First-principles data

| formula | symmetry | case | functional | volume [Å³ per atom] | experimental value |
|---|---|---|---|---|---|
| α-cristobalite silicon(IV) oxide | P41212, no. 92 | - | BKS (force field) | 13 | volume 14.27 Å³/atom (296 K, diffraction) |
| Sr2TiSnO6 | I4/m, no. 87 | (001)-plane biaxial strain: +2.4% | MACE-MPA-0 (machine-learned potential) | 13 | - |
| Ba2YCu3O8 | P4/mmm, no. 123 | (001)-plane biaxial strain: +1% | r2SCAN | 12 | - |
| In4PAs3 | Pmm2, no. 25 | - | PBEsol | 28 | - |